Simulation summary

Formula, expt., Method, V/N [A^3/atom]
gray arsenic, "volume 21.52 Å³/atom (299 K, diffraction)", PBE+D4, 20.9